First-principles data

When AlBN2 (P3m1, trigonal) ((0001) biaxial strain, ε = +1%) is calculated with LDA, the computed E_gap is 4.2 eV.
When BaLaNO (R3m, rhombohedral) is calculated with AM05, the electron band mass is 0.58 mₑ.
We ran LDA on Ti8CN (Fm-3m) and found that its mean density of states in a window of roughly ±0.2 eV centred on EF is 1.256 states/eV per atom.
We ran PET-MAD-S 1.6+D3(BJ) (machine-learned potential) on half-Heusler YNiSb (remark: doubtful) and found that its mean phonon thermal conductivity κph at a temperature of 300 K is 7.513 W m⁻¹ K⁻¹ and its isotropic average of the lattice thermal conductivity tensor at 300 K in the absence of isotopic disorder is 7.684 W m⁻¹ K⁻¹. In the lab, YNiSb (F-43m) shows a thermal conductivity of 2.3 W/(m K) (300 K, lattice part).